{"formula": "MgHg2Te3", "sg": "Cmc2_1", "xc": "evGW@r2SCAN", "calculated band gap [eV]": 1.22}
{"formula": "Al", "sg": "P-62m", "xc": "DFT (PBEsol)", "calculated band gap [eV]": 0.00, "expt.": "Al (phase not stated): band gap = 0 eV (a metal, no gap)"}
{"formula": "NbRuSb half-Heusler", "xc": "HSE06 hybrid DFT", "calculated band gap [eV]": 1.06}
{"formula": "HgSc2Se2Te2", "sg": "C2", "xc": "DD-r2SCANH", "calculated band gap [eV]": 2.00}
{"formula": "rock-salt CaO", "sg": "Fm-3m", "case": "+2% biaxial strain in the (110) plane", "xc": "HSE06 hybrid DFT", "calculated band gap [eV]": 5.18, "expt.": "unstrained CaO (Fm-3m): band gap = 6.9 eV (direct, optical)"}
{"formula": "YRh", "sg": "P2_1/m", "xc": "r2SCAN+SOC", "calculated band gap [eV]": 0.00}
{"formula": "Au2AgZn", "sg": "P4/mmm", "case": "at 16 GPa", "xc": "MS-B86bl", "calculated band gap [eV]": 0.00}
{"formula": "Fe5Si", "sg": "Cmmm", "xc": "HSE06 hybrid DFT", "calculated band gap [eV]": 0.00}
{"formula": "Ga2SeS4", "sg": "C2/m", "xc": "rVV10", "calculated band gap [eV]": 1.18}
{"formula": "BeCd3S2Se2", "sg": "R3m", "case": "-0.5% (10-10) biaxial strain", "xc": "DFT-LDA", "calculated band gap [eV]": 0.66}
{"formula": "ordered Cd0.25Zn0.75S", "sg": "P-4m2", "xc": "HSE06 hybrid DFT", "calculated band gap [eV]": 2.83, "expt.": "Cd0.25Zn0.75S (alloy, P63mc): band gap = 3.2 eV (film, optical absorption)"}
{"formula": "Na2SrPbI6", "sg": "R3", "xc": "DD-r2SCANH", "calculated band gap [eV]": 5.19}
{"formula": "ZrMo2Se8", "sg": "P-3m1", "xc": "optB88-vdW", "calculated band gap [eV]": 0.23}
{"formula": "VNb2C2", "sg": "Immm", "xc": "HSEsol+SOC", "calculated band gap [eV]": 0.00}
{"formula": "fluorite-type PtAl2", "sg": "Fm-3m", "case": "uniaxial strain ∥ [111]: -2.4%", "xc": "MS1", "calculated band gap [eV]": 0.00, "expt.": "unstrained PtAl2 (Fm-3m): band gap = 0 eV (a metal, no gap)"}
{"formula": "beta-cristobalite SiO2", "sg": "I-42d", "case": "-2% uniaxial strain along [110]", "xc": "sX-LDA", "calculated band gap [eV]": 7.45, "expt.": "unstrained SiO2 (amorphous, fused silica): band gap = 8.9 eV"}
{"formula": "Ag2PbTiS2Se2", "sg": "C2", "case": "constrained to the Ag2PbSnS2Se2 lattice", "xc": "DFT-LDA", "calculated band gap [eV]": 0.00}
{"formula": "Ta4CN", "sg": "I-4m2", "xc": "HSE06 hybrid DFT", "calculated band gap [eV]": 0.00}
{"formula": "LiCd2GaTe4", "sg": "I-42m", "case": "at 1.5 GPa", "xc": "HSE06 hybrid DFT", "calculated band gap [eV]": 2.22}
{"formula": "ordered Mg0.2Hg0.2Zn0.6Se", "sg": "R3m", "xc": "r2SCANh", "calculated band gap [eV]": 1.36}
{"formula": "Sc2InN3", "sg": "P-3m1", "xc": "HSE06 hybrid DFT", "calculated band gap [eV]": 2.11}
{"formula": "Na3Ba3P2Sb", "sg": "P-62m", "xc": "DD-RSH-CAM", "calculated band gap [eV]": 1.72}
{"formula": "RbSnH", "sg": "Ama2", "xc": "DFT (PBEsol)", "calculated band gap [eV]": 0.51}
{"formula": "AsSb3Se4Te2", "sg": "R3m", "xc": "HSE06 hybrid DFT", "calculated band gap [eV]": 0.57}
{"formula": "LaAlSi", "sg": "I4_1md", "xc": "HSE06 hybrid DFT", "calculated band gap [eV]": 0.00}
{"formula": "BaSrAgAuO4", "sg": "P-1", "xc": "TPSSh", "calculated band gap [eV]": 1.60}
{"formula": "Sc4O2SbTe", "sg": "P-6m2", "xc": "HSE06 hybrid DFT", "calculated band gap [eV]": 0.00}
{"formula": "ZrSnO4", "sg": "I-4m2", "xc": "HLE17", "calculated band gap [eV]": 3.72}
{"formula": "MgGa2SeS2Te", "sg": "P1", "xc": "DFT (PBEsol)", "calculated band gap [eV]": 1.90}
{"formula": "Cs5AuO2Te", "sg": "P4/mmm", "xc": "LAK", "calculated band gap [eV]": 0.94}
{"formula": "zinc-blende BAs", "case": "uniaxial strain ∥ [110]: +1.6%", "xc": "DFT-LDA", "calculated band gap [eV]": 0.92, "expt.": "unstrained BAs (zincblende, F-43m): band gap = 1.82 eV"}
{"formula": "PtTe", "sg": "P6_3/mmc", "xc": "HISS", "calculated band gap [eV]": 0.00, "expt.": "PtTe (orthorhombic): band gap = 0 eV (a metal, no gap)"}